Calculated properties

According to r²SCAN, Nb3VMn8 (space group P1) has an electrons per atom (filled shells, Nb 4d) of 4.5, a band centre from the Fermi level (filled shells, Nb 4d) of -1.95 eV, an electrons per atom (filled shells, V 3d) of 3.8, a band centre from the Fermi level (filled shells, V 3d) of -1.42 eV, an electrons per atom (filled shells, Mn 3d) of 5.7 and a band centre from the Fermi level (filled shells, Mn 3d) of -2.87 eV.
At the r2SCAN+rVV10 level, AgCsI<sub>2</sub> (space group I4/mcm, tetragonal) shows a hole mass (in the ab plane) of 2.2 m_e and a hole mass (along c) of 1.7 m_e.
At the r²SCAN level, RbCuAlP<sub>2</sub>O<sub>8</sub> (space group P2<sub>1</sub>/c, monoclinic) shows an elastic constant (C44) of 53.5 GPa, an elastic constant (C55) of 33.8 GPa, an elastic constant (C66) of 40.0 GPa, an elastic constant (C15) of -12.2 GPa, an elastic constant (C25) of -1.3 GPa and an elastic constant (C35) of -6.4 GPa.
At the r²SCAN level, NiTi<sub>4</sub>Zr (space group P4/mmm, tetragonal) shows a reflectance (450 nm) of 46 %, a reflectance (550 nm) of 56 %, a reflectance (633 nm) of 64 % and a reflectance (650 nm) of 65 %.
At the r2SCAN+rVV10 level, C<sub>7</sub>H<sub>16</sub>N<sub>2</sub>O<sub>9</sub> (space group P2<sub>1</sub>2<sub>1</sub>2, orthorhombic) shows a formation energy of -0.74 eV per atom.
At the r2SCAN+U level, V<sub>3</sub>Tl<sub>4</sub>F<sub>10</sub> (space group I4/mmm, tetragonal) shows a magnetic moment of 0.00 μB per atom.
According to r2SCAN+U, Cu2Cr2O7 (space group C2/c) has a volume of 12.9 Å³ per atom.
At the r2SCAN+rVV10 level, Ag2ZrTe3 (space group C2/m) shows a mean Bader basin volume (Ag) of 21.7 Å³, a mean Bader basin volume (Zr) of 15.2 Å³ and a mean Bader basin volume (Te) of 36.0 Å³.
At the r²SCAN level, GaRuMg<sub>2</sub>Ba (space group P4/mmm, tetragonal) shows a resistivity times mean free path along worst axis of 27.6 ×10⁻¹⁶ Ω m².
At the r²SCAN level, In<sub>2</sub>MgF<sub>4</sub> (space group I4/mmm, tetragonal) shows a hole mass (in the ab plane) of 0.73 m_e and a hole mass (along c) of 18 m_e.
At the r²SCAN level, AuRh<sub>2</sub>Ca<sub>3</sub> (space group P4/mmm, tetragonal) shows a permittivity at 633 nm (ε1) of -8.4 and a permittivity at 633 nm (ε2) of 12.
According to r2SCAN+U, Co<sub>3</sub>CuTl<sub>2</sub>F<sub>12</sub> (space group P1, triclinic) has an electron mass (at 10° from b) of 40 m_e.
At the r2SCAN+U+rVV10 level, LiMnIn2Cl5 (space group Cmc21) shows a band centre from the valence band top (filled shells, Cl 3p) of -3.34 eV.
According to HSE, TaCu<sub>2</sub>AgS<sub>4</sub> (space group I-42m, tetragonal) has a theoretical least direct gap of 1.73 eV, a theoretical band gap with spin-orbit coupling of 1.49 eV and a theoretical least direct gap with spin-orbit coupling of 1.69 eV.
According to r2SCAN+rVV10, AuCuRb<sub>2</sub>Br<sub>2</sub>Cl<sub>4</sub> (space group I4/mmm, tetragonal) has a mean Bader charge (Rb) of 0.88 e, a mean Bader charge (Cu) of 0.76 e, a mean Bader charge (Au) of 0.72 e, a mean Bader charge (Br) of -0.59 e and a mean Bader charge (Cl) of -0.52 e.
At the r²SCAN level, huntite-type YSc<sub>3</sub>B<sub>4</sub>O<sub>12</sub> shows an electron mass (in the ab plane) of 12 m_e and an electron mass (along c) of 4.2 m_e.
At the r²SCAN level, BiPd (space group P6<sub>3</sub>/mmc, hexagonal) shows an electrons per atom (filled shells, Pd 4d) of 9.3, a band centre from the Fermi level (filled shells, Pd 4d) of -3.12 eV, an electrons per atom (filled shells, Bi 6s) of 1.8, a band centre from the Fermi level (filled shells, Bi 6s) of -11.07 eV, an electrons per atom (filled shells, Bi 6p) of 3.1 and a band centre from the Fermi level (filled shells, Bi 6p) of -3.24 eV.
According to r2SCAN+U, V<sub>3</sub>Mn<sub>2</sub>O<sub>8</sub> (space group C2/m, monoclinic) has a mean Bader charge (Mn) of 1.60 e, a mean Bader charge (V) of 2.18 e and a mean Bader charge (O) of -1.22 e.
At the r²SCAN level, Ba2NiRhIn4 (space group Amm2) shows a mean Bader charge (Ba) of 1.18 e, a mean Bader charge (Ni) of -0.67 e, a mean Bader charge (Rh) of -1.06 e and a mean Bader charge (In) of -0.16 e.
At the r2SCAN+U level, UBaK<sub>2</sub>F<sub>8</sub> (space group I-4m2, tetragonal) shows an electrons per atom (filled shells, K 3p) of 6.0, a band centre from the valence band top (filled shells, K 3p) of -12.23 eV, an electrons per atom (filled shells, Ba 5p) of 5.9, a band centre from the valence band top (filled shells, Ba 5p) of -11.44 eV, an electrons per atom (filled shells, U 6d) of 1.1 and a band centre from the valence band top (filled shells, U 6d) of -5.24 eV.
According to r2SCAN+rVV10, AlAtBr<sub>6</sub> (space group P2<sub>1</sub>, monoclinic) has a mean Bader basin volume (Al) of 5.3 Å³, a mean Bader basin volume (At) of 33.0 Å³ and a mean Bader basin volume (Br) of 38.9 Å³.
In the lab, BaGa2GeS6 (trigonal, R3) shows a band gap of 3.26 eV. At the HSE level, BaGa2GeS6 (space group C2/c) shows a theoretical band gap of 3.17 eV.
At the r²SCAN level, La2IrB10 (space group Pbam) shows a wavelength (dip in reflectance) of 470 nm and a reflectance (dip in reflectance) of 33 %.
According to r²SCAN, AlPt<sub>6</sub>Ba<sub>2</sub>Si (space group R-3m, rhombohedral) has an interband ε2 (3 eV) of 12 and an interband ε2 (5 eV) of 5.4.
As measured, Co (P63/mmc) has a plasma energy of 3.97 eV (Drude fit by eye to infrared optical constants) and a product of resistivity and mean free path of 12.2 10⁻¹⁶ Ω m² (film, by Fuchs' model, Fuchs-Sondheimer fit of resistivity against thickness). At the r²SCAN level, cobalt (Co) (space group P6/mmm, hexagonal) shows a plasma frequency of 6.74 eV, a rms Fermi velocity of 5.14 ×10⁵ m/s, a resistivity times mean free path of 7.10 ×10⁻¹⁶ Ω m², a lowest plasma frequency of 6.58 eV, a highest plasma frequency of 7.06 eV and a resistivity times mean free path along best axis of 7.07 ×10⁻¹⁶ Ω m².
At the r²SCAN level, LiKS<sub>2</sub>O<sub>7</sub> (space group P-1, triclinic) shows a distance to the next valence band of 0.03 eV.
At the r²SCAN level, ZnTi<sub>2</sub>N (space group R-3m, rhombohedral) shows an elastic constant (C11) of 305 GPa, an elastic constant (C12) of 48.8 GPa, an elastic constant (C13) of 100 GPa, an elastic constant (C33) of 251 GPa, an elastic constant (C44) of 82.4 GPa and an elastic constant (C14) of 47.5 GPa.
According to r²SCAN, Zn<sub>3</sub>MoHf<sub>4</sub> (space group P4/mmm, tetragonal) has a mean interband ε2 from 800 to 2500 nm of 32.
According to r2SCAN+rVV10, BaCu2Te2 (space group I4/mmm) has a mean Bader charge (Ba) of 1.36 e, a mean Bader charge (Cu) of 0.23 e and a mean Bader charge (Te) of -0.91 e.
At the r²SCAN level, Au<sub>2</sub>NiTe<sub>2</sub> (space group Ibam, orthorhombic) shows a nearest neighbours (Ni–Te) of 2.63 Å and a nearest neighbours (Ni–Au) of 2.69 Å.
At the HSE level, PtSnS4 (space group P2/m) shows a theoretical band gap of 1.78 eV.
According to r²SCAN, PrPdSb (space group P63/mmc) has a shear modulus of 35.5 GPa, a Young's modulus of 93.9 GPa, a Poisson ratio of 0.32, a density of 8.22 g/cm³, a hydrostatic bulk modulus of 83.9 GPa and a universal anisotropy index of 0.24.